Simulation summary

We ran PET-MAD-S 1.6 (machine-learned potential) on RbAgF₅ in C2/m and found that its bulk modulus is 26 GPa. When AgGaSiSe₄ in I-4 is calculated with HISS, the calculated smallest direct gap is 3.255 eV. When Ag₂H₆N₂IBr in Pm is calculated with r2SCAN meta-GGA, the energy of formation is -0.4 eV/atom. We ran DFT (PBEsol) on Ru₃PtAl₄ in Pmmm and found that its energy of formation is -0.8 eV/atom. We ran r2SCAN meta-GGA on ZrScSb in P4/nmm and found that its lattice constant a is 4.104 Å, its lattice constant c is 7.990 Å, its density is 6.365 g/cm³, its mean distance to the nearest neighbour is 2.934 Å, its mean distance from Sc to its 5 nearest neighbours is 2.916 Å and its mean distance from Zr to its 5 nearest neighbours is 2.986 Å. We ran DFT (PBEsol) on NbCuAg in P63/mmc and found that its density of states within about 0.2 eV of the Fermi level is 0.352 states/eV per atom. When CsZnSbCl₆ in P312 is calculated with r2SCAN meta-GGA (remark: without LO-TO splitting), the top optical phonon is 258 cm-1. When RbCaSbI6 in P312 (+1.5% biaxial strain in the (0001) plane) is calculated with DFT (PBEsol) (remark: without LO-TO splitting), the top optical phonon is 184 cm-1. We ran r2SCAN meta-GGA on D022 VNi₃ (shear strain of +2.25% between the [100] and [001] directions) and found that its density of states within about 0.2 eV of the Fermi level is 0.616 states/eV per atom, its mean Fermi velocity is 2.904 10⁵ m/s, its energy relative to the unstrained cell is 2.600 meV/atom and its shear stress is 3.407 GPa. We ran HSE06 hybrid DFT on VPb₂I₆ in C2/m and found that its calculated band gap is 2.8 eV. We ran DFT (PBEsol) on Y₂N in I4₁/amd and found that its volume is 20 Å³/atom. We ran r2SCAN meta-GGA on Ni2AlSi2 in P-3m1 and found that its density of states within about 0.2 eV of the Fermi level is 0.244 states/eV per atom. We ran revM06 on Cs₆B₂AsP₃ in P1 and found that its calculated smallest direct gap is 3.367 eV. When La₃Zn₂Sn in P4/mmm is calculated with optB88-vdW, the density of states within about 0.2 eV of the Fermi level is 0.947 states/eV per atom. When BeMgSn₂As₄ in I-42m is calculated with rVV10 (remark: without LO-TO splitting), the top optical phonon is 465 cm-1. We ran SevenNet-l3i5 (machine-learned potential) on Mg3Sc4Ru in P4/mmm (remark: without LO-TO splitting) and found that its top optical phonon is 273 cm-1. We ran HISS on Al₅C₃N in P6₃mc (under uniaxial strain of -1% in the [11-20] direction) and found that its calculated band gap is 2.0 eV. As measured, unstrained Al5C3N (alloy, P63/mmc) has a band gap of 2.2 eV. When Ag₃CuAl₄ in P4/mmm is calculated with DFT (PBEsol), the lowest optical phonon at the zone centre (negative if imaginary) is 29.05 cm⁻¹. When Nb₄Co₄Ga₂BiSb in I-4 is calculated with r2SCAN meta-GGA, the volume is 17 Å³/atom. When IrSF in P3m1 (at 6 GPa) is calculated with HSE06+D3, the lowest optical phonon at the zone centre (negative if imaginary) is 283.9 cm⁻¹. When Nb₂Pd in I4/mcm (with the lattice vectors of Nb₂Ni) is calculated with r2SCAN meta-GGA, the mean distance to the nearest neighbour is 2.566 Å and the mean distance from the Pd site to its 10 nearest neighbours is 2.610 Å. When KHTe in P2₁/m is calculated with r2SCAN50+SOC, the calculated smallest direct gap is 5.484 eV. We ran r2SCAN meta-GGA on NbW₂Mo₅ in I4/mmm and found that its volume is 16 Å³/atom. We ran OFR2 on FeCo₂PdN in P4/mmm and found that its volume is 11 Å³/atom. When Zr5Hg in P4/mmm is calculated with r2SCAN+SOC, the volume is 23 Å³/atom. We ran rev-vdW-DF2 on KZrAsO₅ in C2/c and found that its calculated band gap is 3.2 eV. When Pb₃ZnSeTe₃ in Amm2 is calculated with rev-vdW-DF2, the energy of formation is -0.4 eV/atom. When TaNb₃AsBi₃ in Pmm2 (under uniaxial strain of +1.2% in the [010] direction) is calculated with optPBE-vdW, the volume is 22 Å³/atom. When Mg₂Si in Fm-3m is calculated with DFT (PBEsol), the volume is 21 Å³/atom. Measurements on it find a volume of 21.22 Å³/atom (diffraction). We ran r2SCAN meta-GGA on NbAs₂ in C2/m (-3% (100) biaxial strain) and found that its energy relative to the unstrained cell is 28.63 meV/atom and its mean in-plane stress, positive in tension is -8.740 GPa. We ran r2SCAN meta-GGA on ordered Mg₀.₂Zn₀.₈Se₀.₆Te₀.₄ in Cm and found that its volume is 26 Å³/atom. When SnCd3Te4 in I-42m is calculated with r2SCAN meta-GGA, the volume is 38 Å³/atom.